Computed values

Pb2Zr3O8 (C2/m) by SevenNet-l3i5 (machine-learned potential) → atomic volume 16.5 Å^3/atom
monoclinic In₂Hf₂O₇ (C2/m) by GGA-PBEsol → atomic volume 15.0 Å^3/atom
V2Pd (Cmmm) by MEAM (force field) (remark: doubtful: it relaxed to a cell whose proportions differ from the given one's by over 8%) → atomic volume 14.4 Å^3/atom
rhombohedral Cd₄STe₃ (R3m) by r²SCAN → atomic volume 32.7 Å^3/atom
triclinic NaAgTa₂N₄ (P1), at 8 GPa by CHGNet 0.3.0 (machine-learned potential) → atomic volume 14.2 Å^3/atom
orthorhombic NiPt (Amm2) by GGA-PBEsol → atomic volume 13.0 Å^3/atom
trigonal W₂S₂SeTe (P3m1), -1% biaxial strain in the (0001) plane by rev-vdW-DF2 → atomic volume 19.9 Å^3/atom
C15 ScNi₂ by PET-OMAD-S (machine-learned potential) → atomic volume 13.2 Å^3/atom [experimental value: volume 13.84 Å³/atom (diffraction)]